Compound, Symmetry, System, lab value, Theory, Remark, Result
cubic BaZrO3, -, at 3 GPa, "BaZrO3 (perovskite, Pm-3m) at ambient pressure: band gap 5.0 eV (powder, optical spectroscopy)", DFT-HSE06, -, calculated energy band gap 4.67 eV
Ga2CS, R3m, -1% uniaxial strain along [0001], -, HSE06@PBE, -, calculated energy band gap 1.79 eV
Cu2MnPbTe4, I-42m, at 4 GPa, -, DFT (LDA), -, DOS within ~0.2 eV of E_F 0.357 states/eV per atom; spin polarization P close to the Fermi level 41.55 %; max. atomic spin moment m_s 3.224 Bohr magnetons
LiScBr4, Cmmm, -, -, PBE+D3(BJ), -, E_f -1.85 eV per atom
LuNi2B2C, I4/mmm, at 4 GPa, -, optB86b-vdW, -, DOS within ~0.2 eV of E_F 0.486 states/eV per atom
ordered MoS0.75Se1.25, Pm, -1% uniaxial strain along [100], -, PET-OMAD-S+D3(BJ) (machine-learned potential), -, V/N 17.8 Å³/atom
Sn, P4/nmm, +2% uniaxial strain along [001], unstrained Sn (I41/amd): volume 27.05 Å³/atom (diffraction), LAK, doubtful: it relaxed to a cell whose proportions differ from the given one's by over 8%, V/N 31.7 Å³/atom
Sn2SiGe3, Cm, -, -, PET-OMat-S (machine-learned potential), -, V/N 27.1 Å³/atom
B1 LaS, -, -, "Debye temperature 276 K (calorimetric, low-temperature specific heat)", DFT-r2SCAN, -, C44 24.18 GPa; Poisson's ratio (Hill) 0.288; polycrystalline longitudinal sound velocity 5.039 km/s; polycrystalline shear wave velocity 2.751 km/s; θ_D^el 310.2 K
Bi2Sb2SeTe5, Cm, +4.5% uniaxial strain along [010], -, r²SCAN+D3(BJ), doubtful: the gap is so narrow that the bands may be crossed or inverted, calculated energy band gap 0.07 eV
K2WTlF6, Fm-3m, -, -, PET-MAD-S 1.6 (machine-learned potential), without LO-TO splitting, highest Γ-point phonon frequency 507 cm^-1
L12 Fe3Pt, -, -1.2% biaxial strain in the (001) plane, "unstrained Fe3Pt (Cu3Au type, Pm-3m): ordered moment 2.7 μB (for Fe, 4.2 K, atomically ordered)", WC, -, DOS within ~0.2 eV of E_F 1.090 states/eV per atom; Fermi-surface average of v_F 3.234 10⁵ m/s; spin polarization P close to the Fermi level -49.83 %; max. atomic spin moment m_s 2.697 Bohr magnetons
Li3Fe3PdO8, R-3m, -, -, SCAN, -, net magnetization 1.00 Bohr magnetons per atom
LaLuO3, P3m1, -1.6% biaxial strain in the (0001) plane, -, SevenNet-0 (machine-learned potential), without LO-TO splitting, highest Γ-point phonon frequency 519 cm^-1
ordered CaTe0.5Se0.5, P4/nmm, -, -, PBEsol+SOC, doubtful: it includes the strain energy of another functional's geometry, E_f -1.82 eV per atom
zinc-blende SiGe, F-43m, +1.2% biaxial strain in the (110) plane, -, DFT-PBEsol, -, calculated minimum direct band gap 1.322 eV
Sc2Bi2As3I3, C2/m, -, -, DFT (LDA), -, DOS within ~0.2 eV of E_F 0.173 states/eV per atom
YSc3InN5, Cm, +1.2% uniaxial strain along [010], -, DFT (LDA), -, V/N 11.9 Å³/atom
ScN, Fm-3m, on the lattice of InN, -, DFT-PBEsol, -, arithmetic mean of the Voigt and Reuss shear moduli 115.5 GPa; Young's modulus (Voigt–Reuss–Hill average) 265.6 GPa; C11 228.7 GPa; C12 75.15 GPa; C44 151.8 GPa; Poisson's ratio (Hill) 0.150
Fe3CoPtNi, P4mm, -0.5% biaxial strain in the (001) plane, -, DFT-PBEsol, -, net magnetization 1.77 Bohr magnetons per atom
Si2GeN4, P1, +0.5% uniaxial strain along [010], -, DFT-r2SCAN, -, strain-induced change in total energy 0.269 meV atom⁻¹; stress along the uniaxial loading direction (positive for tension) 1.564 GPa
InGaAlSb3, P3m1, -, -, DFT-PBEsol, -, V/N 30.8 Å³/atom
Sr5Fe2V3O14, P-3m1, -, -, PBE+U, -, net magnetization 0.38 Bohr magnetons per atom
Ga5AlN6, Cm, +1.5% biaxial strain in the (100) plane, -, PBEsol+D3(BJ), -, electron effective mass m* 0.17 m₀
AgHgO, P4/mmm, at 2.5 GPa, -, PBE+D3(BJ), -, calculated energy band gap 0.00 eV
CrFePtAu, Pmm2, -, -, DFT-PBEsol, -, "crystallographic density D_x 14.66 g cm⁻³; average nearest-neighbor distance 2.602 Å; unit cell dimension a 2.742 Å; unit cell dimension b 3.809 Å; c lattice constant 5.422 Å; ⟨d_NN⟩ (Au site, 12-fold coordination) 2.746 Å"
Mn2SnS4, Cmmm, -1.2% biaxial strain in the (001) plane, -, DFT-r2SCAN, -, calculated minimum direct band gap 0.732 eV
Ga2S3, Imm2, at 2 GPa, Ga2S3 (Cc) at ambient pressure: band gap 3.2 eV, SCAN, -, calculated minimum direct band gap 2.128 eV
La2F3Br3, P-6, -, -, DFT-PBEsol, doubtful, directionally averaged hole effective mass (harmonic mean) 1.164 m₀
Fe2GeSi, P-6m2, -, -, DFT-PBE, -, DOS within ~0.4 eV of E_F 0.779 states/eV per atom; spin polarization P close to the Fermi level -59.07 %; max. atomic spin moment m_s 1.217 Bohr magnetons
T-phase AgNbO3, -, -, "a = 5.582, c = 3.959 Å (tetragonal P4/mbm, 733 K); AgNbO3 (phase not stated): density 6.8 g/cm³ (theoretical (X-ray) density)", DFT-r2SCAN, -, crystallographic density D_x 6.801 g cm⁻³; average nearest-neighbor distance 2.097 Å; unit cell dimension a 5.534 Å; c lattice constant 3.966 Å; shortest distance between silver and a neighbouring atom 2.530 Å
Zn2PbGeO6, R3, on the lattice of Zn2SnGeO6, -, HSE06@PBE, -, calculated minimum direct band gap 1.986 eV